First-principles data

| compound | symmetry | observed | functional | volume per atom [Å3/atom] |
|---|---|---|---|---|
| CoNiSi₄ | C2/m | - | DFT (PBE) | 13.0 |
| CdMgZn4Se6 | P3m1 | - | SevenNet-0 (machine-learned potential) | 25.2 |
| Nb₆AsP₅ | Imm2 | - | PET-OMAD-S (machine-learned potential) | 15.8 |
| γ-P₃N₅ | Imm2 | volume = 9.25 Å³/atom (diffraction) | DFT (PBEsol) | 9.3 |
| GeSiO₄ | P4̄2₁m | - | CHGNet 0.3.0+D3(BJ) (machine-learned potential) | 8.7 |
| TiTaSi₄ | F222 | - | DFT (PBE) | 14.5 |
| La₂CuO₄ | Fmmm | volume = 13.65 Å³/atom (diffraction) | DFT (PBEsol) | 14.0 |
| FeOCl-type TiNI | - | volume = 20.68 Å³/atom (diffraction) | PBE+D3(BJ) | 20.4 |
| Al₄SiO₈ | C2/m | - | rigid-ion Morse (force field) | 9.2 |
| Al₃InAs₄ | P4̄3m | - | DFT (PBE) | 24.9 |
| O1-CoO₂ | - | CoO2 (Cm): volume = 10.12 Å³/atom (diffraction) | rev-vdW-DF2 | 9.5 |
| Pd₂Pt₄Ge₃ | Amm2 | - | PET-OMAD-S (machine-learned potential) | 14.9 |
| LaScTaNbO8 | I-4 | - | DFT (PBE) | 12.8 |
| In₃Sn | I4/mmm | - | PET-OMAD-S (machine-learned potential) | 25.9 |
| cubic ZrC | - | volume = 12.98 Å³/atom (298 K, diffraction) | PW91 | 13.0 |
| Al₃InPAs₃ | Amm2 | - | PW91 | 24.1 |